DFT results

CsRb2NbSe3Te [Cm], +2% uniaxial strain along [010]
functional: HISS
cell volume per atom: 40.4 Å3/atom

SrHfV$_{2}$O$_{8}$ [No. 12], +0.75% [001] uniaxial strain
functional: r2SCAN meta-GGA
lattice parameter along the a axis: 8.717 Å
b lattice parameter: 5.720 Å
unit-cell edge length c: 7.399 Å
mass per unit volume: 4.466 g/cm^3
average nearest-neighbor distance: 1.801 Å
smallest first-neighbour distance of oxygen: 1.646 Å

La4AsTe3 [Cmmm]
functional: DFT-LDA
calculated E$_{gap}$: 0.00 eV

Tl$_{2}$ZrBr$_{6}$ [No. 12]
functional: DFT (PBEsol)
heat of formation: -1.31 eV atom⁻¹

NaHS [R3m]
functional: HSE06 hybrid DFT
calculated E$_{gap}$: 4.38 eV

TaNb$_{2}$W$_{3}$ [No. 10]
functional: HSE06 hybrid DFT
cell volume per atom: 16.7 Å3/atom

Hf$_{2}$Pt$_{2}$TlSb [No. 122]
functional: mTASK
hole eff. mass (directional harmonic avg.): 0.282 m_e

WPt5 [P-62m], at 6 GPa
functional: EAM (force field)
cell volume per atom: 15.3 Å3/atom

Li$_{2}$BaS$_{2}$ [No. 164]
functional: r2SCAN meta-GGA
lattice parameter along the a axis: 4.285 Å
unit-cell edge length c: 7.126 Å
mass per unit volume: 3.156 g/cm^3
average nearest-neighbor distance: 2.570 Å

Cu2SnGeP4 [I-4]
functional: DFT (PBEsol)
room-temperature resistivity: 29.7 μΩ cm

CsSnGaCl$_{6}$ [No. 149]
functional: r2SCAN meta-GGA
remark: without LO-TO splitting
highest Γ-point phonon frequency: 274 cm-1

Cu$_{3}$AuAg$_{8}$ [No. 12]
functional: DFT (PBEsol)
bulk modulus K: 133 GPa

orthorhombic Cu2ZnGeS2Se2 [#42]
functional: r²SCAN+SOC
cell volume per atom: 20.1 Å3/atom

In$_{2}$Ga$_{2}$Se$_{3}$Te [No. 8], +1% (100) biaxial strain
functional: SevenNet-0+D3(BJ) (machine-learned potential)
strain energy E$_{s}$: 1.385 meV atom⁻¹
average in-plane stress (tensile positive): 0.765 GPa

β-gallia
functional: PET-OMAD-S (machine-learned potential)
modulus of rigidity (Hill average): 73.28 GPa
Hill-averaged Young's modulus: 191.5 GPa
isotropic Poisson ratio (VRH): 0.307
longitudinal sound velocity v$_{l}$ (polycrystalline): 6.684 km/s
aggregate shear-wave velocity V$_{S}$: 3.528 km/s
Θ$_{D}$ (elastic): 535.0 K
measured: shear modulus 88 GPa (β, single crystal), Young's modulus 261 GPa (β, single crystal, nanomechanical resonators), Poisson's ratio 0.31 (single crystal, resonant ultrasound spectroscopy), Debye temperature 562 K (single crystal, from elastic constants measured by resonant ultrasound spectroscopy)

LiTiIrSn [No. 216]
functional: HSE06 hybrid DFT
calculated minimum vertical band gap: 2.208 eV

RuCo$_{3}$ [No. 166]
functional: r2SCAN meta-GGA
lowest zone-center optical phonon frequency (negative if imaginary): 101.3 cm-1

Sc$_{3}$Pd$_{2}$Zn [No. 123]
functional: PET-OMat-S (machine-learned potential)
lowest zone-center optical phonon frequency (negative if imaginary): 81.64 cm-1

ZrGa$_{2}$ [No. 191]
functional: MACE-MPA-0 (machine-learned potential)
cell volume per atom: 17.5 Å3/atom
measured: ZrGa2 (Cmmm): volume 17.69 Å³/atom (diffraction)

LuInSe$_{2}$ [No. 8]
functional: r²SCAN+SOC
cell volume per atom: 27.5 Å3/atom

HfPt$_{3}$ [No. 221], using the VPt$_{3}$ cell parameters
functional: DFT (PBEsol)
remark: without LO-TO splitting
highest Γ-point phonon frequency: 210 cm-1

ordered MgS$_{0.5}$Se$_{0.5}$ [No. 166]
functional: PBEsol+D3+SOC
calculated E$_{gap}$: 1.81 eV

beryllium peroxide (BeO$_{2}$) [No. 205]
functional: r2SCAN meta-GGA
lattice parameter along the a axis: 4.276 Å
mass per unit volume: 3.485 g/cm^3
average nearest-neighbor distance: 1.577 Å
smallest first-neighbour distance of beryllium: 1.817 Å
longest Be bond length in the first coordination shell: 1.817 Å

InAl3PAs3 [Pmm2], -2% uniaxial strain along [010]
functional: DFT (PBEsol)
strain energy E$_{s}$: 3.017 meV atom⁻¹
uniaxial stress (tension positive): -2.080 GPa

CsLaSTe [No. 160]
functional: TM
cell volume per atom: 36.8 Å3/atom

Sr$_{3}$CaN$_{2}$Br$_{2}$ [No. 6]
functional: DFT (PBEsol)
modulus of rigidity (Hill average): 31.22 GPa
Hill-averaged Young's modulus: 78.08 GPa
maximum phonon frequency at Γ (simulation cell): 413.8 cm-1
mixing energy relative to Sr$_{2}$NBr and Ca$_{2}$NBr in the R$\bar{3}$m structure: 11.54 meV atom⁻¹
isotropic Poisson ratio (VRH): 0.250
longitudinal sound velocity v$_{l}$ (polycrystalline): 4.591 km/s

Cd4HgS5 [I-4m2]
functional: DFT (PBEsol)
remark: without LO-TO splitting
highest Γ-point phonon frequency: 286 cm-1

Zr$_{3}$S$_{4}$Te$_{2}$ [No. 164], +0.5% (0001) biaxial strain
functional: r²SCAN+rVV10
cell volume per atom: 25.7 Å3/atom

AgCuSb [P4/nmm]
functional: vdW-DF2
cell volume per atom: 21.8 Å3/atom

Cs$_{4}$Cu$_{2}$AuAg [No. 25]
functional: DFT (PBEsol)
heat of formation: 0.15 eV atom⁻¹

Na2Zn2PAs [P-6m2]
functional: DFT (PBEsol)
calculated minimum vertical band gap: 0.674 eV

CaDyIr$_{2}$Al [No. 5]
functional: HSE06 hybrid DFT
calculated E$_{gap}$: 0.00 eV